| formula | space group | system | theory | remark | result | measured |
|---|---|---|---|---|---|---|
| hexagonal Y6PtIn2 | P-62m, no. 189 | point defect Ge_In, on 1 of 6 sublattice sites | DFT-PBEsol | - | substitution energy -0.7 eV | - |
| trigonal IrPt2 | P-3m1, no. 164 | (10-10)-oriented surface, d_slab = 12.0 Å | hybrid DFT (HSE06) | - | theoretical band gap 0.0 eV | - |
| ferroelectric RbH2PO4 | Fdd2 | neutral Rb vacancy, 32-atom cell, from the pure elements | hybrid DFT (HSE06) | doubtful: it includes the strain energy of another functional's geometry | E_f 6.1 eV | - |
| tetragonal Ni4Cu3 | I4/mmm, no. 139 | - | DFT-PBEsol | - | V/N 11 Å^3/atom | - |
| rhombohedral CoPt3 | R-3m, no. 166 | (11-20)-oriented surface, d_slab = 6.8 Å | DFT-PBEsol | - | WF 5.0 eV | - |
| orthorhombic Ag3PS4 | Pmn21, no. 31 | point defect Zr_Ag (site 1 of 2), on 1 of 12 sublattice sites | SCAN+rVV10 | - | net magnetic moment of the simulation cell (spin only) 1 μB; largest local spin magnetic moment μ_spin 0.369 μB | - |
| monoclinic Cs2CaCd2S4 | C2/m, no. 12 | neutral point defect v_Cd, 36-atom simulation cell, with respect to the elemental phases | BEEF-vdW | doubtful: it includes the strain energy of another functional's geometry | E_f 3.1 eV | - |
| orthorhombic NbW2MoS8 | Imm2, no. 44 | neutral point defect v_S (site 2 of 4), 24 atoms/cell | HISS | - | near-Fermi-level density of states (DOS, window half-width ≈ 0.4 eV) 0.096 states/eV per atom | - |
| cubic Si | Ia-3, no. 206 | point defect Ni_Si, on 1 of 64 sublattice sites | DFT (r2SCAN) | - | theoretical occupied-unoccupied gap 0.000 eV | - |
| LaHfAu2Ga2 | Amm2 | neutral Ga vacancy, 24-atom cell, from the pure elements | DFT-PBEsol | - | E_f 2.3 eV | - |
| tetragonal Cd5SSe4 | I-4m2, no. 119 | (100)-oriented surface, d_slab = 4.3 Å | DFT-PBEsol | - | theoretical direct gap Eg,dir 1.879 eV | - |
| tetragonal Ru2Ir3Zn | P4/mmm, no. 123 | (110)-oriented surface, d_slab = 7.6 Å | hybrid DFT (HSE06) | - | theoretical band gap 0.0 eV | - |
| tetragonal CaRhAsF | P4/nmm, no. 129 | - | PBEsol+DMFT | - | largest screened d-shell local moment in the paramagnetic phase 0.108 μB; max. instantaneous d moment 1.151 μB | - |
| trigonal Hf2VC3 | P-3m1, no. 164 | (10-10)-oriented surface, d_slab = 8.2 Å | PET-OMat-S (machine-learned potential) | - | E_surf 2.5 J/m^2 | - |
| orthorhombic TaVAl | Imma, no. 74 | - | hybrid DFT (HSE06) | - | near-Fermi-level density of states (DOS, window half-width ≈ 0.4 eV) 0.560 states/eV per atom | - |
| LaRhGa6 | P4/mmm | neutral Ga vacancy (5-fold site), 32-atom cell, from the pure elements | DFT-PBEsol | - | E_f 1.1 eV | - |
| SrNb2V2O11 | Cm | Ta substituting for V (site 1 of 2), 1 in 4 | TASK | - | theoretical maximum gap around the Fermi energy 3.310 eV; theoretical occupied-unoccupied gap 3.310 eV | undoped SrNb2V2O11 (Cm): band gap = 2.01 eV (powder, UV-vis diffuse reflectance) |
| Li8ZnCdN4 | P2/m | - | DFT (r2SCAN) | - | E_f -0.5 eV/atom | - |
| monoclinic Ge2N2O | Cm, no. 8 | point defect Na_Ge, on 1 of 12 sublattice sites | hybrid DFT (HSE06) | - | theoretical maximum gap around the Fermi energy 1.428 eV; theoretical occupied-unoccupied gap 1.383 eV; net magnetic moment of the simulation cell (spin only) 3 μB; largest local spin magnetic moment μ_spin 0.708 μB | - |
| monoclinic Pt2Se3Te | P21/m, no. 11 | 2D slab, thickness 1 layer | MS-B86bl | - | IP 5.1 eV | - |
| orthorhombic Cu2HgSiSe2Te2 | Fmm2, no. 42 | - | DFT-PBEsol | - | theoretical band gap 0.0 eV | - |
| tetragonal SrCo2Ga2 | P4/nmm, no. 129 | (100)-oriented surface, d_slab = 10.4 Å | optB88-vdW | - | near-Fermi-level density of states (DOS, window half-width ≈ 0.2 eV) 0.744 states/eV per atom; degree of spin polarisation around EF -30.00 %; largest local spin magnetic moment μ_spin 1.023 μB | - |
| orthorhombic Ca2CdPSb | Cmc21, no. 36 | - | DFT (r2SCAN) | - | E_f -1.0 eV/atom | - |
| tetragonal NiAu4Zn3 | P4/mmm, no. 123 | (110)-oriented surface, d_slab = 11.1 Å | SOGGA | doubtful: it includes the strain energy of another functional's geometry | E_surf 1.2 J/m^2 | - |
| rhombohedral Ru2Ni3Cu2 | R3m, no. 160 | - | MACE-MPA-0 (machine-learned potential) | - | E_f 0.1 eV/atom | - |
| monoclinic Ag2MnCr2S6 | C2/m, no. 12 | (010)-oriented surface, d_slab = 10.2 Å | DFT (r2SCAN) | - | largest local spin magnetic moment μ_spin 3.299 μB | - |
| orthorhombic Ba2SrAu3In9 | Fmm2, no. 42 | - | DFT-PBEsol | - | theoretical band gap 0.0 eV | - |
| monoclinic In2AlAs2Sb | Cm, no. 8 | (010)-oriented surface, d_slab = 8.6 Å | DFT-PBEsol | - | IP 4.9 eV | - |
| monoclinic AcLaS4 | Cm, no. 8 | (010)-oriented surface, d_slab = 12.9 Å | HISS+SOC | - | theoretical direct gap Eg,dir 3.432 eV | - |
| monoclinic Sn4Ge3Si5 | Pm, no. 6 | point defect Bi_Sn (next to 2 Si and 2 Sn), on 1 of 8 sublattice sites | hybrid DFT (HSE06) | - | theoretical occupied-unoccupied gap 0.000 eV | - |
| monoclinic Sc5SiSe3S | Cm, no. 8 | - | DFT (r2SCAN) | - | S-wave velocity of the polycrystalline material 3.555 km/s; Debye temperature ΘD from the average sound velocity 432.9 K | - |
| tetragonal MnAlSi | I4mm, no. 107 | (110)-oriented surface, d_slab = 6.4 Å | rVV10 | - | total magnetic moment per atom 0.4 μB/atom | - |